Crystal & Space group & System & Functional & E$_{vac}$ − E$_{CBM}$ [eV] & measured \\
\hline
Al$_{3}$AsSb$_{2}$ & Imm2 & (0 1 0) slab, 6.4 Å thick film & HSE06 & 4.80 & - \\
K$_{4}$OI$_{2}$ & I4/mmm & (1 0 0) slab, 13.4 Å thick film & PBE+D3(BJ) & 1.30 & - \\
indium(I) iodide & - & slab cut parallel to the (010) plane, approximately 12 Å thick, with Tl on the outermost In sites & PBE & 2.62 & - \\
Ga$_{2}$AsP & Cm & (0 1 0) slab, 5.9 Å thick film & PBE & 4.51 & - \\
triclinic ruthenium tetraphosphide & - & (0 1 0) slab, 13.2 Å thick film & PBE & 5.02 & - \\
BaCdSbF & P4/nmm & (1 0 0) slab, 6.8 Å thick film & HSE06@PBE & 2.55 & - \\
GeSi$_{3}$ & P2/m & (0 0 1) slab, 13.5 Å thick hydrogen-passivated film & PBE & 3.75 & - \\
Tl2ClBr & R-3m & (11-20) surface, 6.8 Å film & vdW-DF-C09 & 3.38 & - \\
zinc-blende gallium phosphide & F$\bar{4}$3m & (1 1 0) slab, 15.4 Å thick film & r2SCAN & 4.21 & electron affinity 3.74 eV ((110) face, photoemission ionisation energy less the band gap) \\
zinc-blende SnC & F-43m & (110) surface, 3.6 Å film, hydrogen-capped & PBEsol & 2.05 & - \\
lithium zinc antimonide & P6$_{3}$mc & (11$\bar{2}$0) slab, 4.3 Å thick film & HSE06@PBE & 3.11 & - \\
magnesium orthostannate & Pbam & (1 0 0) slab, 13.0 Å thick film & PBE & 4.79 & - \\